DFT results

Within r2SCAN meta-GGA, ordered Ga0.25Al0.75N (P-4m2) ((110) biaxial strain, ε_∥ = -3.6%, ε_⊥ = 0) is found to have a calculated band gap of 3.7 eV. In experiments on Ga0.25Al0.75N (alloy, wurtzite, P63mc), the band gap is 5.25 eV (film, 300 K, deep-UV photoluminescence). Ba2PbSnF8 (P4mm) was studied in PET-MAD-S 1.6+D3(BJ) (machine-learned potential), where its volume equals 17 Å³/atom. body-centered cubic gold was studied in LDA+SOC, where its density of states within about 0.2 eV of the Fermi level equals 0.309 states/eV per atom and its mean Fermi velocity equals 13.01 10⁵ m/s. Rb2CdHfTe4 (P-6m2) was studied in DFT (PBE), where its formation energy equals -0.5 eV/atom.